First-principles data

GeBi2S2Te2, sheet
functional: HSE06@PBE
calculated smallest direct gap: 0.788 eV

HfO$_2$ [P4$_2$/nmc], [100]–[001] shear strain: +1.5%
functional: SCAN
elastic strain energy: -0.142 meV per atom
shear stress: -0.071 GPa

TiZr$_2$NbO$_8$ [C222]
functional: MACE-MPA-0 (machine-learned potential)
formation energy from the elements: -3.2 eV/atom

SiGe [P6$_3$mc], -3% isotropic strain within the (11$\bar{2}$0) plane
functional: Tersoff (force field)
frequency of the lowest Γ-point optical mode (negative values denote imaginary frequencies): 69.85 1/cm

L12 Co$_3$Ta, +0.75% isotropic strain within the (110) plane
functional: optB88-vdW
cell volume per atom: 12 Å³/atom
observed: unstrained Co3Ta (Pm-3m): volume 12.36 Å³/atom (diffraction)

SnSi7C8 [P3m1]
functional: MACE-MPA-0+D3(BJ) (machine-learned potential)
shear modulus (VRH average): 142.5 GPa
isotropic Young's modulus in the Voigt–Reuss–Hill (VRH) scheme: 349.7 GPa
C$_{11}$: 420.1 GPa
C$_{12}$: 129.8 GPa
C$_{13}$: 78.80 GPa
C$_{33}$: 509.6 GPa

GeSi$_2$O$_6$ [C2], -1% axial strain in the [001] direction
functional: HSE06@PBE
calculated band gap: 6.5 eV

BiAuF$_4$ [Cmmm]
functional: RPBE
remark: doubtful: it relaxed to a cell whose proportions differ from the given one's by over 8%; without LO-TO splitting
highest Γ-point phonon frequency: 394 1/cm

SnGe$_2$C$_3$ [Cc], P1 ordering
functional: PBEsol
cell volume per atom: 13 Å³/atom

Ag$_3$SI [R32]
functional: HSE06@PBE
calculated band gap: 1.2 eV
observed: Ag3SI (β, Pm-3m): optical gap 1.11 eV (298 K, annealed, photoacoustic spectroscopy)

β-InSe [P6$_3$/mmc]
functional: rev-vdW-DF2
calculated band gap: 0.2 eV
observed: band gap 1.27 eV (300 K, optical absorption)

ilmenite-type LiNbO3 [R-3], +2.4% biaxial strain in the (10-10) plane, other dimensions held
functional: PBEsol
remark: doubtful
hole effective mass (harmonic mean over directions): 1.899 m_0

beta-HfNCl
functional: PBE+D3(BJ)
static dielectric constant κ: 11

ZnCuO$_2$ [P3m1]
functional: r2SCAN
remark: doubtful: it includes the strain energy of another functional's geometry
formation energy from the elements: -1.1 eV/atom

Ba$_2$GeO$_4$ [Pnma]
functional: r2SCAN
formation energy from the elements: -2.7 eV/atom

GeBi$_2$Te$_4$, nanosheet, biaxially strained in plane by +2%
functional: HSE06
calculated smallest direct gap: 0.729 eV

thortveitite (Sc$_2$Si$_2$O$_7$) [C2/m]
functional: PET-OMAD-S (machine-learned potential)
remark: without LO-TO splitting
highest Γ-point phonon frequency: 1128 1/cm

Ga$_3$Pb$_5$ [Pmmm]
functional: LDA (VWN)
N(E) within ~0.2 eV of E$_F$: 0.477 states/eV per atom

Cu$_5$Mo [R$\bar{3}$c]
functional: MACE-MPA-0 (machine-learned potential)
frequency of the lowest Γ-point optical mode (negative values denote imaginary frequencies): 66.12 1/cm

BiSbTe$_3$ [R3m]
functional: PBE+D3(BJ)
lattice constant a: 4.330 Å
c lattice constant: 30.04 Å
density: 7.287 g/cm³
mean NN distance: 3.063 Å

Mn$_2$STe [Cm]
functional: optB88-vdW
magnetization M: 0.0 μB per atom

FeAgBaAs$_2$ [F222]
functional: PBE
lattice constant a: 6.024 Å
unit-cell edge length b: 6.025 Å
c lattice constant: 12.78 Å
density: 6.458 g/cm³
mean NN distance: 2.751 Å

MgSe [P6$_3$mc], constrained to the MgS lattice
functional: PBE
frequency of the lowest Γ-point optical mode (negative values denote imaginary frequencies): 22.74 1/cm
ε$_∞$ (isotropic average): 4.671
polarization-averaged long-wavelength refractive index: 2.161
extraordinary minus ordinary refractive index: 0.014
observed: unstrained MgSe (rock salt, Fm-3m): electronic permittivity 5.9, refractive index 2.44 (at 589 nm)

TiS2 [P-3m1], -1.5% biaxial strain in the (0001) plane
functional: PBE+D3(BJ)
N(E) within ~0.2 eV of E$_F$: 0.205 states/eV per atom
Fermi velocity averaged over the Fermi surface: 3.735 10⁵ m/s
elastic strain energy: 4.947 meV per atom
direction-averaged in-plane stress σ$_{ip}$ (positive for tension): -2.701 GPa

InP, -1.5% isotropic strain within the (001) plane
functional: HSE06@PBE
calculated smallest direct gap: 1.153 eV
observed: unstrained InP (zincblende, F-43m): band gap 1.42 eV (0 K)

Mg$_4$S$_2$SeTe [P3m1]
functional: HSE06@PBE
calculated band gap: 2.1 eV

Ba2HfZrO6 [P4/mmm], +2.25% uniaxial strain along [001]
functional: PBEsol
elastic strain energy: 6.145 meV per atom
uniaxial stress σ (positive in tension): 6.023 GPa

In$_2$PAs [Pmn2$_1$], [010]–[001] shear strain: +1.5%
functional: GLLB-SC
calculated smallest direct gap: 0.599 eV

Al$_5$P$_3$N$_2$ [R3m]
functional: HSE06
calculated smallest direct gap: 0.664 eV

SnHfS$_2$Se$_2$ [P3m1], -1% isotropic strain within the (0001) plane
functional: rev-vdW-DF2
remark: doubtful: the gap is so narrow that the bands may be crossed or inverted
calculated smallest direct gap: 0.870 eV

Y3Ni13B2 [P6/mmm], +1.5% biaxial strain in the (0001) plane
functional: TPSS
N(E) within ~0.4 eV of E$_F$: 0.786 states/eV per atom
degree of spin polarisation around E$_F$: -17.83 %
largest atomic spin magnetic moment: 0.287 Bohr magnetons
elastic strain energy: 5.016 meV per atom
direction-averaged in-plane stress σ$_{ip}$ (positive for tension): 4.293 GPa

YSc4InN6 [Cm], -3% uniaxial strain along [010]
functional: r2SCAN
cell volume per atom: 12 Å³/atom